DFT results

Formula, Symmetry, Case, Theory, Remark, Result, measured
indium monoselenide (InSe), P63mc, -, revTPSS, doubtful, average vF 4.628 10⁵ m/s, -
AuCuSnSb, P3m1, on the lattice of AuCuSnBi, DFT-PBE, doubtful, average vF 7.410 10⁵ m/s, -
Ag3Au, Cmmm, +3% uniaxial strain along [001], DFT-PBE, doubtful, average vF 11.37 10⁵ m/s; elastic strain energy 4.531 meV per atom, -
L11 CuNi, -, -, DFT (LDA), -, average vF 3.508 10⁵ m/s; largest atomic spin magnetic moment 0.000 μ_B, -
Cu3Au-type La3In, Pm-3m, -, DFT-PBEsol, doubtful, average vF 3.025 10⁵ m/s, -
Ru2TaTi, Fm-3m, -, DFT (r2SCAN), -, average vF 3.561 10⁵ m/s; Hill-averaged shear modulus GH 86.45 GPa; VRH Young's modulus 232.6 GPa; C11 351.0 GPa; C12 200.4 GPa; C44 94.85 GPa, -
HgPt, P4/mmm, -, DFT-PBE, doubtful, average vF 9.921 10⁵ m/s, -
VZr2, P-6m2, -, DFT (r2SCAN), doubtful, average vF 2.702 10⁵ m/s, -
CuGaO2, P3m1, on the lattice of CuAlO2, PW91, -, average vF 1.089 10⁵ m/s, -
ZnSnS2, P4mm, -, DFT-PBE, -, average vF 4.197 10⁵ m/s, -
Ti2SeS, Imm2, "+1.5% biaxial strain in the (100) plane, other dimensions held", r²SCAN+SOC, -, average vF 2.283 10⁵ m/s, -
CsCl-type RhAl, -, -, r²SCAN+rVV10, doubtful, average vF 5.654 10⁵ m/s, -
SnCdSSe, Pmm2, -, DFT-PBEsol, doubtful, average vF 6.224 10⁵ m/s, -
L12 Cu3Pt, -, -, DFT-PBE, doubtful, average vF 5.874 10⁵ m/s, -
AlTa, Cmmm, -, WC, doubtful, average vF 5.696 10⁵ m/s, -
AgSb3, Pm-3m, on the lattice of AgBi3, DFT-PBEsol, doubtful, average vF 5.725 10⁵ m/s, -
InAlNSb, R3m, -, DFT (LDA), doubtful, average vF 4.040 10⁵ m/s, -
WC-type tungsten mononitride, -, "+3% biaxial strain in the (0001) plane, other dimensions held", DFT (r2SCAN), -, average vF 6.771 10⁵ m/s, -
Mo2Cr, P-3m1, -, WC+SOC, doubtful, average vF 4.860 10⁵ m/s, -
TaNbP2, Pmm2, +1.8% shear strain between [001] and [010], DFT-PBE, doubtful, average vF 3.386 10⁵ m/s, -
AuInSn, Cm, -, DFT-PBEsol, doubtful, average vF 10.59 10⁵ m/s, -
NiAs-type manganese telluride, -, -, DFT (LDA), -, average vF 2.989 10⁵ m/s; largest atomic spin magnetic moment 3.765 μ_B, "ordered moment = 4.35 μB (single crystal, for Mn, single-crystal neutron diffraction at 90 K)"
tantalum nitride (TaN), P63/mmc, on the lattice of ZrN, LDA+SOC, doubtful, average vF 5.048 10⁵ m/s, -
FePdCo2, P4/mmm, -, LDA (VWN), doubtful, average vF 3.085 10⁵ m/s, -
2H-gold, -, +0.8% biaxial strain in the (11-20) plane, DFT-PBE, -, average vF 12.67 10⁵ m/s; average in-plane stress (σxx + σyy)/2 (tensile > 0) -0.400 GPa, -
silver gallium oxide (AgGaO2), P3m1, -, DFT-PBE, -, average vF 1.273 10⁵ m/s, -
CdSnS2, P4mm, -, DFT (LDA), -, average vF 4.579 10⁵ m/s, -
LiInSe, P4/mmm, -, DFT-PBEsol, doubtful, average vF 6.986 10⁵ m/s, -
NaCl-type silver fluoride, -, -1% biaxial strain in the (110) plane, AM05, -, average vF 2.129 10⁵ m/s; elastic strain energy -0.318 meV per atom; average in-plane stress (σxx + σyy)/2 (tensile > 0) 0.221 GPa, -
α-titanium, -, +1.5% uniaxial strain along [1-100], DFT (r2SCAN), doubtful, average vF 2.938 10⁵ m/s, -
SnZn2Hg, F-43m, at 4 GPa, PBE+D3(BJ), -, average vF 11.81 10⁵ m/s, -
AlPb2, I4/mmm, -, optB88-vdW, doubtful, average vF 9.267 10⁵ m/s, -